Computed values

Na2WS4 in I-42m; DFT-r2SCAN; static k value: 8.3
Bi2Te2S in R-3m, No. 166; HSE06 with spin-orbit coupling; CB-edge spin splitting Δc from HSE06: 0.000 meV; HSE06 band-gap energy (SOC included): 0.42 eV; spin splitting at the top of the valence band with the HSE06 hybrid functional: 0.000 meV; Rashba spin-orbit coupling parameter at the bottom of the conduction band in HSE06: 0.00 eV Å; Rashba parameter at the valence band maximum (HSE06): 0.00 eV Å; HSE06 lowest direct band gap minus fundamental band gap, both including spin–orbit coupling: 0.13 eV [experiment: band gap = 0.22 eV (polycrystal, from the Seebeck coefficient against temperature)]
BeCH4Br2 in Aem2, No. 39; BSE on r²SCAN; X-ray linear dichroism (XLD) at the beryllium K edge: 10.700 Mb; BSE core-exciton binding energy of the first Be K-edge peak: 3.2 eV
Sn2Al2Ra3 in Immm, No. 71; DFT-r2SCAN; resistivity ρ at 300 K: 90.5 μΩ-cm
beta-AlGaO3; DFT-r2SCAN (remark: without LO-TO splitting); ω_max(Γ): 801 cm⁻¹
3R-RhCuO2, temperature: 300; DFT-r2SCAN; κL along the highest-κ direction at 300 K (r2SCAN, BTE): 80.32 W/(m·K); Tr(κL)/3 of the isotopically pure material at 300 K (BTE, r2SCAN functional): 82.86 W/(m·K); four-phonon contribution to the total scattering rate of heat-carrying phonons at 300 K (BTE, r2SCAN): 19 %; cutoff MFP giving half of the total lattice thermal conductivity at 300 K by the BTE with the r2SCAN meta-GGA: 111.6 nm; increase in κL from natural abundance to isotopically pure at 300 K in r2SCAN: 3.6 %
InBaSbO in Pmn21, No. 31; DFT-r2SCAN; ρ_calc: 5.66 g/cm^3; ΔE vs. competing phases: -60 meV atom⁻¹; atomisation energy per atom: 4.04 eV atom⁻¹
Cu2BaSi in P63/mmc, No. 194; r²SCAN+rVV10; V/N: 20.9 Å³ per atom